Formula  Space group  observed  Functional  Remark  Result
tetragonal potassium cobalt fluoride  P4/mmm, No. 123  ordered moment 3.33 μB (powder, for Co, neutron diffraction)  DFT (PBE)  -  max. atomic moment 2.47 μB; saturation magnetization 0.00 T
monoclinic CoRb₂I₄  P2₁/m, No. 11  -  DFT (PBE)  -  max. atomic moment 2.30 μB; saturation magnetization 0.00 T; energy gain of the FM state over the most stable alternative spin configuration -3 meV per magnetic atom
WMn4Ni  P4/mmm  -  DFT (r2SCAN)  -  max. atomic moment 3.63 μB; saturation magnetization 0.38 T; magnitude of the spin polarization at the Fermi level 44 %; energy gain of the FM state over the most stable alternative spin configuration -96 meV per magnetic atom
Ta2W2Ni  I4/mmm  -  DFT (PBE)  -  max. atomic moment 0.12 μB; saturation magnetization 0.04 T; magnitude of the spin polarization at the Fermi level 8 %; energy gain of the FM state over the most stable alternative spin configuration 1 meV per magnetic atom
LiLa2Mg  Fm-3m  -  DFT (r2SCAN)  the magnetic order is undecided  max. atomic moment 0.17 μB; saturation magnetization 0.07 T; magnitude of the spin polarization at the Fermi level 7 %; energy gain of the FM state over the most stable alternative spin configuration 3 meV per magnetic atom
tetragonal Mn₂SrAs₂  I4/mmm, No. 139  Mn2SrAs2 (trigonal CaAl2Si2-type, P-3m1): ordered moment 3.6 μB (for Mn, neutron diffraction)  DFT (r2SCAN)  -  max. atomic moment 3.88 μB; saturation magnetization 0.00 T; energy gain of the FM state over the most stable alternative spin configuration -445 meV per magnetic atom
tetragonal Mn₂LiF₅  I4₁/amd, No. 141  -  r2SCAN+U  -  max. atomic moment 4.24 μB; saturation magnetization 0.00 T; energy gain of the FM state over the most stable alternative spin configuration -11.2 meV per magnetic atom
monoclinic ferric chloride  C2/c, No. 15  FeCl3 (rhombohedral): ordered moment 4.3 μB (for Fe, neutron diffraction)  r2SCAN+U+rVV10  -  max. atomic moment 3.89 μB; saturation magnetization 0.00 T; energy gain of the FM state over the most stable alternative spin configuration -11.7 meV per magnetic atom
tetragonal Pd₂OsCo₂  P4/mmm, No. 123  -  DFT (r2SCAN)  -  max. atomic moment 2.25 μB; saturation magnetization 0.45 T; magnitude of the spin polarization at the Fermi level 21 %; energy gain of the FM state over the most stable alternative spin configuration -26.2 meV per magnetic atom
monoclinic TiFeS₂  P2₁/m, No. 11  -  DFT (PBE)  -  max. atomic moment 2.51 μB; saturation magnetization 0.00 T; magnitude of the spin polarization at the Fermi level 0.0 %; energy gain of the FM state over the most stable alternative spin configuration -14 meV per magnetic atom
orthorhombic ZnCo₂Mn₃Sb₃  Imm2, No. 44  -  DFT (r2SCAN)  -  max. atomic moment 3.91 μB; saturation magnetization 0.88 T; magnitude of the spin polarization at the Fermi level 78 %; energy gain of the FM state over the most stable alternative spin configuration 114 meV per magnetic atom
cubic Tl₄Pt₃Gd₄  P4̄3m, No. 215  -  DFT (r2SCAN)  -  max. atomic moment 7.21 μB; saturation magnetization 1.26 T; magnitude of the spin polarization at the Fermi level 26 %; energy gain of the FM state over the most stable alternative spin configuration 33 meV per magnetic atom